compound & symmetry & system & expt. & method & remark & result \\
\hline
GaInMgO4 & #160 & biaxial ε∥ = -1.6%, (0001) plane & - & optB88-vdW & - & CBM effective mass 0.24 m_e \\
AgCu2La8 & #12 & biaxial ε∥ = -2.4%, (010) plane & - & r2SCAN & - & cell parameter a 18.42 angstrom; lattice parameter b 5.402 angstrom; unit-cell parameter c 6.959 angstrom; density 6.793 g/cm3; mean nearest-neighbour distance 2.933 angstrom; d_min(La–first shell) 2.807 angstrom \\
BeCdZn2TeSe3 & Pm & - & - & HSE06 & - & average distance from the Be site to its 4 nearest neighbors 2.395 angstrom \\
Co2Cu3Mo3 & #155 & in the Mo3Ir2Cu3 lattice & - & optB88-vdW & - & net spin moment 0.13 μB/atom \\
PbSn2Te4Zn & #10 & - & - & PBEsol & - & volume 29.5 Å³/atom \\
AuCuI6Tl2 & #139 & - & - & vdW-DF-C09 & - & ΔHf -0.63 eV per atom \\
V3MoC4 & Imma & - & - & N12 & - & N(E) within ~0.4 eV of EF 0.612 states/eV per atom \\
Ga5Al3Se5S3 & P3m1 & at 4.5 GPa & - & LDA & - & directionally averaged hole effective mass (harmonic mean) 0.340 m_e \\
CoGe2 & P42/mnm & - & - & HSEsol+SOC & - & N(E) within ~0.2 eV of EF 0.281 states/eV per atom \\
HfPt2Ni & I4/mmm & - & - & HSE06 & - & ΔHf -0.98 eV per atom \\
CoPtSe4 & #1 & - & - & r²SCAN+rVV10 & - & theoretical band gap Eg 0.00 eV \\
BC5Cl2MnO5 & #43 & - & volume = 17.30 Å³/atom (173 K, diffraction) & r²SCAN+rVV10 & - & volume 16.2 Å³/atom \\
Ag2HgSiSeTe3 & Cm & - & - & MVS & doubtful & directionally averaged hole effective mass (harmonic mean) 0.323 m_e \\
C10H6B2F4N4 & #12 & at 4 GPa & - & GW (G0W0@r²SCAN) & - & theoretical band gap Eg 6.20 eV \\
GaNb2 & #139 & - & - & PBEsol & - & K0 173 GPa \\
Al5Ni4 & #2 & - & - & HSE06 & - & N(E) within ~0.2 eV of EF 0.225 states/eV per atom \\
Si2U & #191 & - & Si2U (phase not stated): formation enthalpy = -31.1 kcal/mol (298 K) & HSE06 & doubtful: it relaxed to a cell whose proportions differ from the given one's by over 8% & ΔHf -0.23 eV per atom \\
BiPbPd6 & #65 & ordered variant in Cmmm & - & MACE-MPA-0 (machine-learned potential) & - & volume 17.7 Å³/atom \\
Ga3Se2Te2 & #12 & - & - & PBEsol & without LO-TO splitting & highest-frequency Γ mode without LO–TO splitting 196 1/cm \\
Co3Ga2Mn & #164 & at 3 GPa & - & optB88-vdW & - & net spin moment 0.73 μB/atom \\
CsSe3 & #2 & - & - & r2SCAN & - & volume 36.5 Å³/atom \\
Ba3OS4Si & #160 & - & - & DD-PBE0 & - & theoretical minimum direct band gap 4.564 eV \\
CaSb2O4 & I4/mmm & - & - & PBEsol & - & directionally averaged hole effective mass (harmonic mean) 2.359 m_e \\
Al6Si5 & #167 & in the Al6Ge5 lattice & - & PBEsol & - & ΘD (elastic) 524.2 K \\
AuPd12Sn3 & #123 & ε_[001] = +1%, uniaxial & - & PET-OMat-S (machine-learned potential) & - & volume 16.4 Å³/atom \\
AuCo2In3Ni4 & #6 & biaxial ε∥ = -0.75%, (001) plane & - & SevenNet-l3i5 (machine-learned potential) & - & volume 15.7 Å³/atom \\
Au4Ga3P3 & #156 & - & - & PBEsol & - & N(E) within ~0.2 eV of EF 0.335 states/eV per atom \\
Mo4TaZr & #65 & +1.2% shear, axes [010] and [001] & - & MVS & - & N(E) within ~0.2 eV of EF 0.508 states/eV per atom \\
As2BiSb3Y6 & #12 & - & - & PET-OMAD-S (machine-learned potential) & - & G_Hill 38.13 GPa; Hill Young's modulus EH 95.70 GPa; ν_VRH 0.255; longitudinal wave velocity of the polycrystalline aggregate 4.255 km/s; aggregate shear-wave velocity VS 2.441 km/s; ΘD (elastic) 268.4 K \\
rock-salt TaC & Fm-3m & -1.2% biaxial strain in the (111) plane & unstrained TaC (Fm-3m): volume = 11.04 Å³/atom (diffraction) & MS-B86bl & - & volume 10.9 Å³/atom \\
Co2LaZn2 & #139 & in the LaPt2Zn2 lattice & - & HSE06 & - & elastic stiffness constant C13 38.99 GPa; elastic stiffness constant C33 71.26 GPa; elastic stiffness constant C44 30.01 GPa; highest spin magnetic moment among all atomic sites 2.060 Bohr magnetons; ν_VRH 0.321; longitudinal wave velocity of the polycrystalline aggregate 3.523 km/s \\
O2Ta & #88 & +4.5% shear, axes [110] and [001] & - & MACE-MPA-0 (machine-learned potential) & without LO-TO splitting & highest-frequency Γ mode without LO–TO splitting 671 1/cm \\